DFT results

- EuAgTeF in P4/nmm: PBEsol+SOC magnetic moment 1.74 μB/atom
- PtIr2Ti3 in P4/mmm, no. 123, (001) biaxial strain, ε = -2.4%: mBEEF density of states within about 0.2 eV of the Fermi level 0.888 states/eV per atom, energy relative to the unstrained cell 25.20 meV/atom, mean in-plane stress, positive in tension -10.20 GPa
- In3P2Sb in Cm, no. 8: AK13 hole mass (harmonic mean over directions) 0.169 m_e
- InYSe3 in P3m1, no. 156: r2SCAN+D3(BJ) electron effective mass 0.19 m_e
- In5GaAs3Sb3 in P3m1: LDA (remark: doubtful: it includes the strain energy of another functional's geometry) formation energy -0.10 eV/atom
- ZrSn2Se6 in R-3, no. 148, (0001) biaxial strain, ε = -2.4%: HSE06+D3(BJ) volume 24.0 Å³/atom
- PdPt6Ti in P4/mmm, no. 123, (001) biaxial strain, ε = +1%: LAK density of states within about 0.2 eV of the Fermi level 0.858 states/eV per atom
- GaAlB3N5 in R3m, at 20 GPa: PBEsol volume 7.3 Å³/atom
- HfY2N3 in I4/mmm, no. 139: LDA density of states within about 0.2 eV of the Fermi level 0.177 states/eV per atom
- K2TeI6 in Fm-3m, no. 225: HSE06 calculated band gap 1.92 eV [lab value: K2TeI6 (P21/c): optical gap 1.38 eV (optical)]
- SrCu4P2 in R-3m, on the lattice of BaCu4P2: HSE06 density of states within about 0.2 eV of the Fermi level 0.117 states/eV per atom
- AlGa3In4As8 in P-4m2, no. 115: PBEsol lowest optical phonon at the zone centre (negative if imaginary) 34.45 cm⁻¹, mean lattice thermal conductivity at 300 K 14.81 W/(m K), lattice thermal conductivity across the c axis at 300 K 16.55 W/(m K), lattice thermal conductivity along the c axis at 300 K 11.34 W/(m K), mean lattice thermal conductivity at 300 K with a single isotope of each element 14.86 W/(m K)
- Li4NCl in R-3m, no. 166, (0001)-plane biaxial strain: +1%, cell clamped out of plane: PET-OMat-S (machine-learned potential) energy relative to the unstrained cell 0.892 meV/atom, mean in-plane stress, positive in tension 1.100 GPa
- Te in Fmmm, no. 69: LDA density of states within about 0.4 eV of the Fermi level 0.694 states/eV per atom
- W2NbTiN4 in Amm2, no. 38: r2SCAN volume 10.2 Å³/atom
- CdZn2SSe2 in Cm, +3% uniaxial strain along [100]: PET-OMAD-S (machine-learned potential) energy relative to the unstrained cell 5.330 meV/atom, uniaxial stress, positive in tension 2.476 GPa